compound & symmetry & case & theory & remark & result & lab value \\
\hline
cubic ruthenium diselenide & - & at the r2SCAN geometry & PBE0 & - & calculated band gap E$_g$ 1.94 eV & band gap 0.9 eV \\
pentatitanium trisilicide & P6$_3$/mcm & - & DFT (PBE) & - & spin magnetic moment μ$_S$ on the titanium atom 0.00 Bohr magnetons & - \\
cobalt disulfide & Pa$\bar{3}$ & - & optB86b-vdW & - & B$_0$ 118 GPa & bulk modulus 118.3 GPa (cattierite, single crystal, isothermal, linear P-V fit to 3.6 GPa, static compression) \\
sodium trititanate & P2$_1$/m & - & optB86b-vdW & without LO-TO splitting & highest-frequency Γ mode without LO–TO splitting 886 1/cm & - \\
thallium metal & P6$_3$/mmc & - & DFT (PBEsol) & - & average volume per atom 28.6 Å³/atom & volume 28.04 Å³/atom (5 K, diffraction) \\
BiCu$_3$O$_2$(SeO$_3$)$_2$Cl francisite & - & - & DFT (PBE) & in its own antiferromagnetic order & magnetic moment per atom 0.00 μB/atom & - \\
fluorite calcium fluoride & - & - & DFT (PBE) & - & longitudinal acoustic velocity (v$_L$) 6.44 km s⁻¹; transverse elastic wave velocity 3.50 km s⁻¹; Debye temperature (Θ$_D$) 478 K & longitudinal speed of sound 6.674 km/s (fluorite, 295.5 K, Hill average of single-crystal constants, pulse ultrasonic), transverse speed of sound 3.64 km/s (isotropic average), Debye temperature 508 K (calorimetric, low-temperature heat capacity) \\
α-Zn3P2 & P42/nmc & - & DFT-LDA & - & formation enthalpy -0.17 eV per atom & formation enthalpy -165.3 kJ/mol (298 K) \\
herzenbergite (tin(II) sulfide) & - & r2SCAN+rVV10 optimized structure & RPA & from white Sn & formation enthalpy -0.55 eV per atom & formation enthalpy -100 kJ/mol, or -0.518 eV/atom (298 K) \\
B11 Li6 O22 Rb5 & C2 & - & AM05 & - & average volume per atom 12.7 Å³/atom & volume 12.34 Å³/atom (153 K, diffraction) \\
cubic cesium tin trichloride & - & - & DFT-LDA & - & unit-cell edge length a 5.417 Å & a = 5.589 Å (powder XRD) \\
B1 Re3 & Cmcm & - & revPBE+D3 & - & formation enthalpy -0.25 eV per atom & - \\
Fe1 La4 S10 Sb2 & Pbcm & - & RPBE & - & magnetic moment per atom 0.24 μB/atom & - \\
tetragonal thallium indium diselenide & - & - & DFT (PBE) & - & c 6.968 Å & c = 6.847 Å \\
In1 P1 S4 & I$\bar{4}$ & - & rev-vdW-DF2 & - & unit-cell edge length a 5.645 Å; c 9.114 Å & a = 5.6 Å (tetragonal) \\
rock-salt calcium selenide & - & - & vdW-DF2 & - & B$_0$ 46 GPa & bulk modulus 51 GPa (equation of state) \\